Simulation summary

## Na2FeF6 (I4/mmm)
HSE06 results
maximum absolute local magnetic moment on Fe (atomic-sphere integration): 3.23 Bohr magnetons

## Tutton salt Tl2Mn(SeO4)2·6H2O
HSE06 results
maximum absolute local magnetic moment on Mn (atomic-sphere integration): 4.28 Bohr magnetons

## Ba2CoTeO6 (C2/m)
HSE06 results
maximum absolute local magnetic moment on Co (atomic-sphere integration): 2.65 Bohr magnetons

## Na2BaMn(PO4)2 (P-3m1)
HSE06 results
maximum absolute local magnetic moment on Mn (atomic-sphere integration): 4.27 Bohr magnetons

## Yb2V2O7 (Fd-3m)
HSE06 results
maximum absolute local magnetic moment on Yb (atomic-sphere integration): 0.97 Bohr magnetons
maximum absolute local magnetic moment on V (atomic-sphere integration): 0.82 Bohr magnetons

## Sr2YCu2NbO8 (P4/mmm)
HSE06 results
maximum absolute local magnetic moment on Cu (atomic-sphere integration): 0.69 Bohr magnetons

## CsCoRhCl6 (C2)
HSE06 results
maximum absolute local magnetic moment on Co (atomic-sphere integration): 2.69 Bohr magnetons

## HgMnTiI6 (P312)
HSE06 results
maximum absolute local magnetic moment on Mn (atomic-sphere integration): 4.59 Bohr magnetons
maximum absolute local magnetic moment on Ti (atomic-sphere integration): 1.58 Bohr magnetons

## In3MoO7 (P21)
HSE06 results
maximum absolute local magnetic moment on Mo (atomic-sphere integration): 0.46 Bohr magnetons

## KLiWBr6 (P-31c)
HSE06 results
maximum absolute local magnetic moment on W (atomic-sphere integration): 1.35 Bohr magnetons

## Y2Mn2O7 (Fd-3m)
HSE06 results
maximum absolute local magnetic moment on Mn (atomic-sphere integration): 2.72 Bohr magnetons

## HoCrO4 (holmium chromate) (I41/a)
HSE06 results
remark: 4f moments left out
maximum absolute local magnetic moment on Cr (atomic-sphere integration): 0.80 Bohr magnetons

## Fe2O(SO4)2 (C2/m)
HSE06 results
maximum absolute local magnetic moment on Fe (atomic-sphere integration): 4.02 Bohr magnetons

## Ba5ScTi4O15 (Cm)
HSE06 results
maximum absolute local magnetic moment on O (atomic-sphere integration): 0.15 Bohr magnetons

## HfMoO4 (I41/amd)
HSE06 results
maximum absolute local magnetic moment on Mo (atomic-sphere integration): 1.29 Bohr magnetons

## NaFeAs2O7 (C2)
HSE06 results
maximum absolute local magnetic moment on Fe (atomic-sphere integration): 4.09 Bohr magnetons

## InTiVI6 (C2)
HSE06 results
maximum absolute local magnetic moment on V (atomic-sphere integration): 2.68 Bohr magnetons
maximum absolute local magnetic moment on Ti (atomic-sphere integration): 0.96 Bohr magnetons

## NaMnFe2(PO4)3 (C2/c)
HSE06 results
maximum absolute local magnetic moment on Mn (atomic-sphere integration): 4.29 Bohr magnetons
maximum absolute local magnetic moment on Fe (atomic-sphere integration): 4.00 Bohr magnetons
maximum absolute local magnetic moment on O (atomic-sphere integration): 0.11 Bohr magnetons

## NaUO3 (Pnma)
HSE06 results
maximum absolute local magnetic moment on U (atomic-sphere integration): 0.90 Bohr magnetons
experiment: ordered moment = 0.2 μB (for U, low-temperature neutron powder diffraction)

## Dy5Mn2O12 (C2/m)
HSE06 results
remark: 4f moments left out
maximum absolute local magnetic moment on Mn (atomic-sphere integration): 2.60 Bohr magnetons
maximum absolute local magnetic moment on O (atomic-sphere integration): 0.27 Bohr magnetons

## C11H14CuN4O7 (P-1)
HSE06 results
maximum absolute local magnetic moment on Cu (atomic-sphere integration): 0.72 Bohr magnetons

## NiInF6 (P-1)
HSE06 results
maximum absolute local magnetic moment on Ni (atomic-sphere integration): 0.86 Bohr magnetons

## Tl3CdNi2F9 (P-3m1)
HSE06 results
maximum absolute local magnetic moment on Ni (atomic-sphere integration): 1.76 Bohr magnetons

## EuCr2(P2O7)2 (P-1)
HSE06 results
maximum absolute local magnetic moment on Eu (atomic-sphere integration): 6.79 Bohr magnetons
maximum absolute local magnetic moment on Cr (atomic-sphere integration): 2.45 Bohr magnetons